With WC, we obtain for Co6CuAg (space group Pmm2, no. 25) a magnetic moment per atom of 1.29 μB/atom.

With HISS, we obtain for Ru2CoCuAl4 (space group P4mm, no. 99) a magnetic moment per atom of 0.14 μB/atom.

With DFT (PBEsol), we obtain for the (10-10) surface of Fe2Co3Ge (space group P-3m1) (10.3 Å film) a magnetic moment per atom of 1.61 μB/atom.

Calculations on a (110) film of Fe4IrAl5 (about 8 Å thick, with Zn for the outermost Al) with DFT (r2SCAN) yield a magnetic moment per atom of 1.01 μB/atom.

Calculations on a thin film exposing the (010) face of MgLa2IrO6 (thickness: approx. 8 Å) with DFT (PBEsol) yield a magnetic moment per atom of 0.10 μB/atom.

With BEEF-vdW, we obtain for Mn6SiGeC2 (space group I-42m, no. 121) (remark: doubtful) a magnetic moment per atom of 0.18 μB/atom.

With rev-vdW-DF2, we obtain for chromium silicon tritelluride (CrSiTe3) (space group R-3, no. 148) a magnetic moment per atom of 0.60 μB/atom. Experimentally, it has a saturation moment per atom of 0.572 μB (single crystal, 2 K, SQUID magnetometry).

Calculations on a thin film exposing the (110) face of La5CS4 (approx. thickness: 13 Å, orientation: {210} (parent cubic basis), substitution: Gd for outermost La) with DFT (PBEsol) yield a magnetic moment per atom of 0.70 μB/atom.

Calculations on NdY3S6 (space group P21/m) with DFT (r2SCAN) yield a magnetic moment per atom of 0.30 μB/atom.

Calculations on a (001) slab of MnPd4 (space group I4/m, no. 87) (5.9 Å thick film) with DFT (PBEsol) (remark: not the ground state) yield a magnetic moment per atom of 0.95 μB/atom.

Calculations on a (010) slab of gadolinium disilicate (Gd2Si2O7) (space group P21/c, no. 14) (11.0 Å thick film) with DFT (PBEsol) yield a magnetic moment per atom of 1.27 μB/atom.

With hybrid DFT (HSE06), we obtain for a (001) slab of RhNi3 (space group Pmmn, no. 59) (8.8 Å thick film) (remark: doubtful: the run may have ended in a false, metastable or unconverged electronic or spin state) a magnetic moment per atom of 0.97 μB/atom.

Calculations on the (10-10) surface of CrRhAs (space group P-62m) (5.5 Å film) with DFT (r2SCAN) (remark: not the ground state) yield a magnetic moment per atom of 1.34 μB/atom.

Calculations on MgNi3PdAg4 (space group Imm2, no. 44) with BEEF-vdW yield a magnetic moment per atom of 0.08 μB/atom.

Calculations on a (11-20) slab of CeAl2Ge2 (space group P-3m1, no. 164) (8.5 Å thick film) with MS-PBEl (remark: doubtful) yield a magnetic moment per atom of 0.30 μB/atom.

With DFT (r2SCAN), we obtain for Cr12Co3Ru (space group Fm-3, no. 202) a magnetic moment per atom of 0.51 μB/atom.

Calculations on the (110) surface of MnPd3Al4 (space group P4/mmm) (4.2 Å film) with DFT (PBEsol) yield a magnetic moment per atom of 0.43 μB/atom.

With hybrid DFT (HSE06), we obtain for a (010) slab of RuCo2Ni2Al5 (space group Amm2, no. 38) (4.0 Å thick film) a magnetic moment per atom of 0.51 μB/atom.

With PBEsol+SOC, we obtain for Rh4Co (space group C2/m, no. 12) a magnetic moment per atom of 0.40 μB/atom.

Calculations on a (10-10) slab of Sc2Co3Ga (space group P63/mmc, no. 194) (8.6 Å thick film) with r2SCAN+rVV10 yield a magnetic moment per atom of 0.67 μB/atom.

Calculations on a (100) slab of ScMnRuSi2 (space group I-4m2, no. 119) (7.7 Å thick film) with DFT (PBEsol) yield a magnetic moment per atom of 0.53 μB/atom.

With HISS, we obtain for a (100) slab of GdCuOSe (space group P4/nmm, no. 129) (5.8 Å thick film) a magnetic moment per atom of 1.75 μB/atom.

Calculations on a (11-20) slab of PdCo2NiGe2 (space group P3m1, no. 156) (8.0 Å thick film) with HISS yield a magnetic moment per atom of 0.60 μB/atom.

With DFT (PBEsol), we obtain for the (110) surface of Zr3Fe (space group P4/mmm) (9.0 Å film) (remark: doubtful) a magnetic moment per atom of 0.05 μB/atom.

With HSEsol, we obtain for a (010) film of Ba3Cu2O5 (about 8 Å thick (on the ordered crystal's own axes), with Sr for the outermost Ba) a magnetic moment per atom of 0.10 μB/atom.

With HSE03, we obtain for an ultrathin sheet of monoclinic vanadium(IV) telluride (space group C2/m, no. 12) (1 monolayer) a magnetic moment per atom of 0.52 μB/atom.

With DFT (LDA), we obtain for the (10-11) surface of YMn6Ge6 (space group P6/mmm) (11.6 Å film) a magnetic moment per atom of 1.14 μB/atom.

With HSEsol, we obtain for a (100) slab of InMnF3 (space group Ama2, no. 40) (4.1 Å thick film) (remark: not the ground state) a magnetic moment per atom of 1.00 μB/atom.

With DFT (r2SCAN), we obtain for Cs2Ti2TeSe3 (space group P1) a magnetic moment per atom of 0.25 μB/atom.

With DFT (PBEsol), we obtain for a (110) slab of Co2PtNi2 (space group I4/mmm, no. 139) (3.6 Å thick film) a magnetic moment per atom of 1.10 μB/atom.

With DFT (PBEsol), we obtain for Ti10Mn8FeRu (space group I4/mmm) a magnetic moment per atom of 0.23 μB/atom.

With DFT (r2SCAN), we obtain for the (110) surface of Ni4Zn (space group I4/m) (3.9 Å film) a magnetic moment per atom of 0.52 μB/atom.